First-principles data

With WC, we obtain for L10 NiFe ((001) biaxial strain, ε<sub>∥</sub> = +1%, ε<sub>⊥</sub> = 0) a net spin moment of 1.64 μB/atom. Experimentally, unstrained Fe0.5Ni0.5 (alloy, Fm-3m) has a saturation moment per atom of 1.69 μB (experimental value quoted from Swartzendruber et al.).

With DFT-r2SCAN, we obtain for MnFe2CoB2 (Cm) (-0.8% biaxial strain in the (001) plane) a net spin moment of 1.51 μB/atom.

With revPBE, we obtain for D022 VPd<sub>3</sub> (I4/mmm, #139) ((001) in-plane biaxial strain of -2.4%) a net spin moment of 0.16 μB/atom.

Calculations on monoclinic CdCrMnO<sub>4</sub> (C2/c, #15) (strained +3.6% in shear between [100] and [010]) with DFT-PBEsol yield a net spin moment of 0.00 μB/atom.